First-principles data

## Ba6GeN2Te (P-6m2, hexagonal), +1% (0001) biaxial strain
DFT (PBE) results
length of lattice vector a: 7.699 Å
length of lattice vector c: 6.726 Å
D_calc: 5.060 g/cm³
⟨dNN⟩: 2.935 Å
shortest center-to-vertex distance in the N coordination polyhedron: 2.697 Å
maximum distance from N to its first-shell neighbors: 2.720 Å

## Al3CNi9 (P4/mmm, tetragonal), at 3 GPa
DFT (PBE) results
length of lattice vector a: 3.689 Å
length of lattice vector c: 10.46 Å
D_calc: 7.241 g/cm³
⟨dNN⟩: 2.228 Å
shortest center-to-vertex distance in the Al coordination polyhedron: 2.458 Å
maximum distance from Al to its first-shell neighbors: 2.672 Å

## NbNi3 (Pmmn, orthorhombic), +2.4% (010) biaxial strain
r2SCAN meta-GGA results
length of lattice vector a: 4.318 Å
unit cell dimension b: 4.980 Å
length of lattice vector c: 4.619 Å
D_calc: 8.995 g/cm³
⟨dNN⟩: 2.492 Å
shortest center-to-vertex distance in the Ni coordination polyhedron: 2.488 Å
measured: NbNi3 (Pmmn): a = 4.25, b = 5.11, c = 4.54 Å (diffraction, on the paper's own axes)

## Cu2FN (P-4m2, tetragonal), [110] axis strained uniaxially by +2.4%
DFT (PBE) results
length of lattice vector a: 2.949 Å
length of lattice vector c: 5.593 Å
D_calc: 5.471 g/cm³
⟨dNN⟩: 1.962 Å
shortest center-to-vertex distance in the N coordination polyhedron: 1.886 Å
maximum distance from N to its first-shell neighbors: 1.886 Å

## Ge3Se3SnTe (Pm, monoclinic)
rev-vdW-DF2 results
length of lattice vector a: 4.441 Å
unit cell dimension b: 4.053 Å
length of lattice vector c: 11.40 Å
D_calc: 5.672 g/cm³
⟨dNN⟩: 2.633 Å
lattice angle β of the conventional cell: 90.78 °

## M'-O4TaY
r2SCAN meta-GGA results
length of lattice vector a: 5.121 Å
unit cell dimension b: 5.465 Å
length of lattice vector c: 5.311 Å
D_calc: 7.507 g/cm³
⟨dNN⟩: 1.979 Å
lattice angle β of the conventional cell: 96.44 °
measured: a = 5.108 Å (powder XRD, on the paper's own axes); O4TaY (M' monoclinic, P2/c): density = 7.55 g/cm³ (lightly doped phosphor)

## GdCo3B2 (P6/mmm), -1.5% uniaxial strain along [0001]
DFT (PBEsol) results
length of lattice vector a: 4.997 Å
length of lattice vector c: 2.921 Å
D_calc: 9.349 g/cm³
⟨dNN⟩: 2.192 Å
shortest center-to-vertex distance in the B coordination polyhedron: 2.053 Å
maximum distance from B to its first-shell neighbors: 2.053 Å
measured: unstrained GdCo3B2 (P6/mmm): a = 5.059 Å (298 K)

## NbO5Ta (P1, triclinic), P1 ordering, 67% unlike pairs
DFT (PBE) results
length of lattice vector a: 5.530 Å
unit cell dimension b: 6.785 Å
length of lattice vector c: 8.673 Å

## Cs2K3LiO2Te (P-4m2, tetragonal)
r2SCAN meta-GGA results
length of lattice vector a: 5.699 Å
length of lattice vector c: 9.094 Å
D_calc: 3.090 g/cm³
⟨dNN⟩: 2.583 Å

## rock-salt BrLi (Fm-3m, cubic), at 1.5 GPa
r2SCAN meta-GGA results
length of lattice vector a: 5.377 Å
D_calc: 3.711 g/cm³
⟨dNN⟩: 2.688 Å
shortest center-to-vertex distance in the Li coordination polyhedron: 2.688 Å
maximum distance from Li to its first-shell neighbors: 2.688 Å
volumetric strain: -4.326 %
measured: BrLi (Fm-3m) at ambient pressure: density = 3.47 g/cm³ (given as specific gravity); BrLi (NaCl structure, Fm-3m) at ambient pressure: a = 5.49 Å (x-ray diffraction)

## BCr10Si6 (P-31m, trigonal)
DFT (PBE) results
length of lattice vector a: 6.956 Å
length of lattice vector c: 4.677 Å

## ordered TiSi0.5Ge0.5 (C2/m, monoclinic)
DFT (PBEsol) results
length of lattice vector a: 8.386 Å
unit cell dimension b: 3.627 Å
length of lattice vector c: 4.382 Å
D_calc: 5.473 g/cm³
⟨dNN⟩: 2.603 Å
lattice angle β of the conventional cell: 116.6 °

## GeO7SiY2 (Pm, monoclinic), -2% (001) biaxial strain
DFT (PBE) results
length of lattice vector a: 5.105 Å
unit cell dimension b: 7.994 Å
length of lattice vector c: 7.654 Å
D_calc: 4.424 g/cm³
⟨dNN⟩: 1.782 Å
shortest center-to-vertex distance in the Y coordination polyhedron: 2.209 Å

## I2Sr (Pnma, orthorhombic)
DFT (PBE) results
length of lattice vector a: 12.57 Å
unit cell dimension b: 5.040 Å
length of lattice vector c: 8.514 Å
D_calc: 4.204 g/cm³
⟨dNN⟩: 3.357 Å
shortest center-to-vertex distance in the Sr coordination polyhedron: 3.332 Å
measured: a = 12.328, b = 4.92, c = 8.384 Å (diffraction, on the paper's own axes); I2Sr (Pbca): density = 4.437 g/cm³

## NbP (P-6m2), -0.75% biaxial strain in the (0001) plane
DFT (PBEsol) results
length of lattice vector a: 3.266 Å
length of lattice vector c: 3.339 Å
D_calc: 6.668 g/cm³
⟨dNN⟩: 2.519 Å
shortest center-to-vertex distance in the P coordination polyhedron: 2.519 Å
maximum distance from P to its first-shell neighbors: 2.519 Å
measured: unstrained NbP (tetragonal, I41md): density = 6.5 g/cm³ (298 K)

## ordered Ga0.5Al0.5N (Cm, monoclinic)
DFT (PBE) results
length of lattice vector a: 11.65 Å
unit cell dimension b: 3.173 Å
length of lattice vector c: 7.522 Å
D_calc: 4.626 g/cm³
⟨dNN⟩: 1.918 Å
lattice angle β of the conventional cell: 105.0 °

## Zn2AsF (R3m), at 10 GPa
DFT (PBEsol) results
length of lattice vector a: 4.129 Å
length of lattice vector c: 11.37 Å
D_calc: 6.666 g/cm³
⟨dNN⟩: 2.181 Å

## AsLiNi6P3 (P-6m2, hexagonal)
DFT (PBE) results
length of lattice vector a: 6.744 Å
length of lattice vector c: 3.413 Å

## ordered InAs0.5Sb0.5 (P4/mmm, tetragonal)
DFT (PBEsol) results
length of lattice vector a: 4.152 Å
length of lattice vector c: 5.843 Å
D_calc: 7.029 g/cm³
⟨dNN⟩: 2.921 Å

## Co2Fe2MnNi7 (Pmmm, orthorhombic), -3% (001) biaxial strain
DFT (PBE) results
length of lattice vector a: 3.425 Å
unit cell dimension b: 3.483 Å
length of lattice vector c: 10.95 Å
D_calc: 8.836 g/cm³
⟨dNN⟩: 2.443 Å
shortest center-to-vertex distance in the Fe coordination polyhedron: 2.443 Å

## GeO6Te2 (P2_1/c, monoclinic)
DFT (PBEsol) results
length of lattice vector a: 5.243 Å
unit cell dimension b: 6.858 Å
length of lattice vector c: 8.914 Å
D_calc: 5.324 g/cm³
⟨dNN⟩: 1.897 Å
lattice angle β of the conventional cell: 124.4 °

## AlB4N5 (Fmm2, orthorhombic)
PBE+D3(BJ) results
length of lattice vector a: 2.670 Å
unit cell dimension b: 32.53 Å
length of lattice vector c: 4.622 Å
D_calc: 2.321 g/cm³
⟨dNN⟩: 1.541 Å

## CdHgZnTe3 (P3m1), +1.6% uniaxial strain along [11-20]
DFT (PBE) results
length of lattice vector a: 4.581 Å
length of lattice vector c: 11.22 Å
D_calc: 6.129 g/cm³
⟨dNN⟩: 2.773 Å
shortest center-to-vertex distance in the Te coordination polyhedron: 2.675 Å
maximum distance from Te to its first-shell neighbors: 2.867 Å

## ordered Ge0.625Si0.375 (P3m1, trigonal), +0.5% (0001) biaxial strain
DFT (PBE) results
length of lattice vector a: 3.998 Å
length of lattice vector c: 13.03 Å
D_calc: 4.119 g/cm³
⟨dNN⟩: 2.429 Å
shortest center-to-vertex distance in the Si coordination polyhedron: 2.416 Å
maximum distance from Si to its first-shell neighbors: 2.442 Å

## NiPtSi4 (R-3m, rhombohedral), at 2 GPa
DFT (PBEsol) results
length of lattice vector a: 3.951 Å
length of lattice vector c: 19.26 Å
D_calc: 7.004 g/cm³
⟨dNN⟩: 2.358 Å
mean Pt-site bond distance (CN = 8): 2.467 Å

## LuNi2Si2 (I4/mmm, tetragonal)
r2SCAN meta-GGA results
length of lattice vector a: 3.890 Å
length of lattice vector c: 9.441 Å
D_calc: 8.102 g/cm³
⟨dNN⟩: 2.417 Å
shortest center-to-vertex distance in the Si coordination polyhedron: 2.272 Å
maximum distance from Si to its first-shell neighbors: 2.370 Å

## HfIrO8Ru2 (Pmmm, orthorhombic), +4.5% (100) biaxial strain
DFT (PBE) results
length of lattice vector a: 3.082 Å
unit cell dimension b: 6.830 Å
length of lattice vector c: 6.851 Å
D_calc: 8.070 g/cm³
⟨dNN⟩: 2.032 Å
shortest center-to-vertex distance in the Ir coordination polyhedron: 2.038 Å

## NiS (Fm-3m, cubic), [111] axis strained uniaxially by +3%
DFT (PBE) results
length of lattice vector a: 4.751 Å
D_calc: 5.626 g/cm³
⟨dNN⟩: 2.376 Å
shortest center-to-vertex distance in the Ni coordination polyhedron: 2.376 Å
maximum distance from Ni to its first-shell neighbors: 2.376 Å
average strain perpendicular to the loading direction: -1.092 %
measured: unstrained NiS (phase not stated): density = 5500 kg/m³

## N2TaTi (P4/mmm, tetragonal), +0.8% (001) biaxial strain
DFT-LDA results
length of lattice vector a: 3.052 Å
length of lattice vector c: 4.258 Å
D_calc: 10.75 g/cm³
⟨dNN⟩: 2.129 Å
shortest center-to-vertex distance in the N coordination polyhedron: 2.129 Å
maximum distance from N to its first-shell neighbors: 2.158 Å

## AuCl4In (C2/m, monoclinic), at 1 GPa
PBE+D3(BJ) results
length of lattice vector a: 11.38 Å
unit cell dimension b: 3.780 Å
length of lattice vector c: 6.898 Å
D_calc: 5.170 g/cm³
⟨dNN⟩: 2.557 Å
shortest center-to-vertex distance in the Au coordination polyhedron: 2.677 Å

## Cd3AlGaSnO8 (Cm), +1% biaxial strain in the (010) plane
DFT (PBE) results
length of lattice vector a: 18.52 Å
unit cell dimension b: 3.335 Å
length of lattice vector c: 6.024 Å
D_calc: 6.123 g/cm³
⟨dNN⟩: 2.033 Å
shortest center-to-vertex distance in the Al coordination polyhedron: 1.903 Å

## Mn2SbPSe6, sheet
DFT (PBE) results
length of lattice vector a: 6.515 Å
⟨dNN⟩: 2.439 Å
thickness excluding van der Waals radii: 3.559 Å